Formula & Space group & Case & experiment & Theory & Remark & Result \\
\hline
SnPtO$_4$(1 1 0) & I4$_1$md & 6.9 Å thick layer & - & hybrid DFT (HSE06) & - & surface energy γ 1.70 J/m2 \\
LuAlF$_6$ & Fm$\bar{3}$m & - & - & SevenNet-0 (machine-learned potential) & - & formation energy per atom -3.85 eV atom⁻¹ \\
9R-BaRuO$_3$ & R$\bar{3}$m & yttrium atom occupying a ruthenium lattice site (site 1 of 2), on 1 of 6 sublattice sites & - & DFT (PBEsol) & - & density of states within about 0.4 eV of the Fermi energy 0.593 states/eV per atom \\
CsO(1 1 0) & Cmce & 15.9 Å thick layer & - & DFT (PBEsol) & - & VBM depth below vacuum 2.02 eV \\
ScAl$_4$As$_3$Se$_3$ & Pmm2 & - & - & DFT (r2SCAN) & doubtful & conduction-band effective mass 0.65 m_0 \\
Sc$_5$GeSe$_5$ & P$\bar{1}$ & neutral scandium self-interstitial, simulation box of 33 atoms & - & DFT (r2SCAN) & - & density of states within about 0.4 eV of the Fermi energy 0.352 states/eV per atom \\
Pt$_3$Cu$_2$Al$_{10}$ & I4/mmm & neutral antisite aluminum on the platinum sublattice (site 1 of 2), simulation box of 30 atoms & - & DFT (r2SCAN) & - & average outward displacement of the defect's nearest neighbors 0.075 Å; largest displacement magnitude among host-lattice atoms 0.084 Å \\
spinel CdAl$_2$O$_4$ & - & - & formation enthalpy = -2.838 eV/atom (298 K, Kubaschewski's thermochemical tables) & MACE-MPA-0 (machine-learned potential) & - & formation energy per atom -2.58 eV atom⁻¹ \\
Rh$_4$Co$_5$ & I4/mmm & - & - & MS1 & - & net spin moment 1.32 μ_B/atom \\
EuBrI & Pnma & neutral iodine self-interstitial, pure-element reservoirs, 24-atom supercell & - & SevenNet-l3i5 (machine-learned potential) & doubtful: the cell, or its vacuum, may be too small for this result & E$_{form}$ 1.58 eV \\
MgCuVO$_4$ & Cmcm & tantalum atom occupying a vanadium lattice site, on 1 of 4 sublattice sites & - & hybrid DFT (HSE06) & - & calculated largest eigenvalue gap in the neighborhood of the Fermi level 2.675 eV; calculated highest occupied to lowest unoccupied eigenvalue gap 2.675 eV \\
Rh2Pd13 & P-1 & - & - & SevenNet-l3i5 (machine-learned potential) & - & lowest zone-center optical phonon frequency (negative if imaginary) 83.70 1/cm \\